Computed values

Formula, Symmetry, System, Method, Remark, Result, experiment
cubic tin(IV) selenide (SnSe2), Pa-3, -, PET-OMat-S (machine-learned potential), doubtful: the cell is unstable against strain in DFT, isotropic shear modulus μ (Hill approximation) 8.00 GPa; VRH Young's modulus 22.89 GPa; c11 58.17 GPa; c12 52.98 GPa; c44 16.23 GPa; Poisson's ratio (Voigt–Reuss–Hill average) 0.430, -
Mn, Im-3m, -, MACE-MPA-0 (machine-learned potential), not the ground state, isotropic shear modulus μ (Hill approximation) 77.23 GPa; VRH Young's modulus 189.3 GPa; c11 161.3 GPa; c12 91.64 GPa; c44 130.5 GPa; Poisson's ratio (Voigt–Reuss–Hill average) 0.225, "Mn (I-43m): Poisson's ratio 0.24 (polycrystal, derived from measured elastic moduli); Mn (complex cubic, I-43m): Young's modulus 191 GPa (polycrystal); Mn (α, I-43m): shear modulus 79.5 GPa"
TaNbN, P4/nmm, -, SevenNet-0 (machine-learned potential), -, isotropic shear modulus μ (Hill approximation) 46.56 GPa; VRH Young's modulus 127.9 GPa; c11 318.5 GPa; c12 223.6 GPa; c13 159.6 GPa; c33 136.5 GPa, -
trigonal yttrium indium nitride YIn2N3, P-3m1, on the lattice of YSc2N3, PBE, -, isotropic shear modulus μ (Hill approximation) 111.2 GPa; VRH Young's modulus 286.1 GPa; c11 395.7 GPa; c12 152.3 GPa; c13 134.3 GPa, -
cubic BaGeHfO6Sr, F-43m, -, PBEsol, -, isotropic shear modulus μ (Hill approximation) 108.1 GPa; VRH Young's modulus 270.0 GPa; c11 315.6 GPa; c12 111.6 GPa; c44 112.3 GPa, -
SiSSe, P3m1, -, PBE+D3(BJ), -, isotropic shear modulus μ (Hill approximation) 31.64 GPa; VRH Young's modulus 76.74 GPa; c11 182.8 GPa; c12 41.49 GPa; c13 8.83 GPa, -
zinc blende GeSi, -, -, GFN1-xTB (tight binding), -, isotropic shear modulus μ (Hill approximation) 39.18 GPa; VRH Young's modulus 100.4 GPa; c11 114.5 GPa; c12 57.30 GPa; c44 48.37 GPa, -
BiAsCr2O6, R3, -, PET-OMat-S (machine-learned potential), -, isotropic shear modulus μ (Hill approximation) 54.42 GPa; VRH Young's modulus 141.6 GPa; c11 224.2 GPa; c12 120.1 GPa; c13 80.02 GPa; c33 126.2 GPa, -
monoclinic barium titanium ruthenium oxide Ba2TiRuO6, C2/m, -, MACE-MPA-0 (machine-learned potential), -, isotropic shear modulus μ (Hill approximation) 63.22 GPa; VRH Young's modulus 164.6 GPa; Poisson's ratio (Voigt–Reuss–Hill average) 0.302; longitudinal wave speed cL in a polycrystal 5.960 km s⁻¹; transverse sound velocity vt of the polycrystalline aggregate 3.175 km s⁻¹; Debye temperature from elastic constants 440.7 K, -
tetragonal Ru-Pt-Cu-Al compound Ru2PtCuAl2, P4/mmm, -, SevenNet-0 (machine-learned potential), -, isotropic shear modulus μ (Hill approximation) 42.51 GPa; VRH Young's modulus 117.8 GPa; c11 193.0 GPa; c12 161.7 GPa; c13 157.8 GPa; c33 210.3 GPa, -
rhombohedral magnesium cadmium selenide MgCdSe2, R3m, on the lattice of MgCdS2, SevenNet-0+D3(BJ) (machine-learned potential), -, isotropic shear modulus μ (Hill approximation) 7.07 GPa; VRH Young's modulus 20.69 GPa; c11 106.7 GPa; c12 87.37 GPa; c13 83.27 GPa; c33 110.7 GPa, -
orthorhombic C4GePb5, Imm2, -, PET-OMat-S (machine-learned potential), -, isotropic shear modulus μ (Hill approximation) 41.51 GPa; VRH Young's modulus 103.3 GPa; Poisson's ratio (Voigt–Reuss–Hill average) 0.244; longitudinal wave speed cL in a polycrystal 3.707 km s⁻¹; transverse sound velocity vt of the polycrystalline aggregate 2.156 km s⁻¹; Debye temperature from elastic constants 256.1 K, -
cubic sodium lithium titanium oxide NaLiTi4O8, F-43m, -, MACE-MPA-0 (machine-learned potential), -, isotropic shear modulus μ (Hill approximation) 44.78 GPa; VRH Young's modulus 120.6 GPa; c11 170.2 GPa; c12 110.6 GPa; c44 58.86 GPa, -
YLuH6O6, P-6, -, MACE-MPA-0 (machine-learned potential), doubtful: the cell is unstable against strain in DFT, isotropic shear modulus μ (Hill approximation) 23.84 GPa; VRH Young's modulus 64.57 GPa; c11 89.72 GPa; c12 45.71 GPa; c13 68.17 GPa; c33 175.5 GPa, -
Cu3Au-type InPt3, -, -, SevenNet-l3i5 (machine-learned potential), -, isotropic shear modulus μ (Hill approximation) 50.20 GPa; VRH Young's modulus 138.7 GPa; c11 246.6 GPa; c12 169.4 GPa; c44 59.86 GPa; Poisson's ratio (Voigt–Reuss–Hill average) 0.382, -
orthorhombic sodium lanthanum titanate (NaLaTi2O6), Pmm2, -, LDA, -, isotropic shear modulus μ (Hill approximation) 102.8 GPa; VRH Young's modulus 264.5 GPa; Poisson's ratio (Voigt–Reuss–Hill average) 0.286; longitudinal wave speed cL in a polycrystal 8.122 km s⁻¹; transverse sound velocity vt of the polycrystalline aggregate 4.445 km s⁻¹, -
monoclinic HfO7SiY2, Cm, -, MACE-MPA-0 (machine-learned potential), -, isotropic shear modulus μ (Hill approximation) 36.29 GPa; VRH Young's modulus 97.72 GPa, -
orthorhombic barium strontium titanium oxide Ba2SrTi3O9, Amm2, -, rigid-ion Morse (force field), doubtful, isotropic shear modulus μ (Hill approximation) 89.34 GPa; VRH Young's modulus 226.9 GPa; Poisson's ratio (Voigt–Reuss–Hill average) 0.270; longitudinal wave speed cL in a polycrystal 7.041 km s⁻¹; transverse sound velocity vt of the polycrystalline aggregate 3.952 km s⁻¹; Debye temperature from elastic constants 563.0 K, -
zinc blende ZnSe, F-43m, -, PBE, -, isotropic shear modulus μ (Hill approximation) 26.99 GPa; VRH Young's modulus 69.90 GPa; c11 79.83 GPa; c12 45.32 GPa; c44 36.42 GPa, "shear modulus 28.9 GPa (polycrystal, ultrasonic pulse-echo overlap), Young's modulus 68.9 GPa (CVD material), C11 81 GPa (cubic ZnS structure), C12 51.5 GPa (cubic), C44 44.1 GPa (cubic ZnS structure)"
tetragonal Cd4O4SbY, P4/mmm, -, SevenNet-l3i5 (machine-learned potential), -, isotropic shear modulus μ (Hill approximation) 21.33 GPa; VRH Young's modulus 58.09 GPa; c11 118.3 GPa; c12 68.96 GPa; c13 45.50 GPa; c33 87.99 GPa, -
orthorhombic Fe-Co-Pd-Ni compound Fe3CoPdNi7, Pmm2, -, EAM (force field), -, isotropic shear modulus μ (Hill approximation) 60.55 GPa; VRH Young's modulus 160.5 GPa, -
trigonal Cd2SeTe, P3m1, -, SevenNet-0 (machine-learned potential), -, isotropic shear modulus μ (Hill approximation) 9.21 GPa; VRH Young's modulus 25.48 GPa; c11 45.98 GPa; c12 30.90 GPa; c13 28.71 GPa; c33 59.23 GPa, -
rhombohedral Bi3S6Sb, R-3m, -, MACE-MPA-0+D3(BJ) (machine-learned potential), -, isotropic shear modulus μ (Hill approximation) 16.65 GPa; VRH Young's modulus 42.28 GPa; c11 74.55 GPa; c12 25.95 GPa; c13 19.53 GPa; c33 29.21 GPa, -
trigonal CdHg2SeTe2, P3m1, -, PBEsol, -, isotropic shear modulus μ (Hill approximation) 13.76 GPa; VRH Young's modulus 37.38 GPa; c11 66.85 GPa; c12 34.58 GPa; c13 30.44 GPa; c33 71.52 GPa, -
trigonal calcium lead hydride Ca2PbH6, P-3m1, -, SevenNet-0 (machine-learned potential), -, isotropic shear modulus μ (Hill approximation) 23.26 GPa; VRH Young's modulus 60.28 GPa; c11 85.41 GPa; c12 35.58 GPa; c13 33.25 GPa; c33 70.08 GPa, -
orthorhombic Ti-Co-Ni-Al compound TiCoNi2Al2, Amm2, -, PET-OMat-S (machine-learned potential), -, isotropic shear modulus μ (Hill approximation) 73.27 GPa; VRH Young's modulus 190.2 GPa; Poisson's ratio (Voigt–Reuss–Hill average) 0.298; longitudinal wave speed cL in a polycrystal 6.451 km s⁻¹; transverse sound velocity vt of the polycrystalline aggregate 3.459 km s⁻¹; Debye temperature from elastic constants 494.6 K, -
trigonal magnesium cadmium oxide MgCd3O4, P3m1, -, PBE, -, isotropic shear modulus μ (Hill approximation) 22.44 GPa; VRH Young's modulus 62.42 GPa; c11 121.5 GPa; c12 76.77 GPa; c13 80.44 GPa, -
trigonal manganese nickel oxide Mn2NiO3, P-3m1, -, rigid-ion Morse (force field), -, isotropic shear modulus μ (Hill approximation) 86.41 GPa; VRH Young's modulus 216.6 GPa; c11 259.1 GPa; c12 91.13 GPa; c13 88.27 GPa; c33 264.5 GPa, -
monoclinic Ge3N8Si3, C2, -, PET-OMat-S (machine-learned potential), -, isotropic shear modulus μ (Hill approximation) 127.1 GPa; VRH Young's modulus 318.7 GPa, -
rhombohedral In2SeTe, R3m, -, PET-OMAD-S+D3(BJ) (machine-learned potential), -, isotropic shear modulus μ (Hill approximation) 15.52 GPa; VRH Young's modulus 40.06 GPa; c11 60.96 GPa; c12 23.26 GPa; c13 17.22 GPa; c33 51.53 GPa, -
antiperovskite BPbSc3, -, -, PET-OMat-S (machine-learned potential), -, isotropic shear modulus μ (Hill approximation) 68.43 GPa; VRH Young's modulus 160.9 GPa; c11 191.3 GPa; c12 28.23 GPa; c44 60.86 GPa; Poisson's ratio (Voigt–Reuss–Hill average) 0.175, -
B2AsSb, P3m1, -, WC, -, isotropic shear modulus μ (Hill approximation) 98.92 GPa; VRH Young's modulus 229.0 GPa; c11 253.9 GPa; c12 46.81 GPa; c13 25.55 GPa, -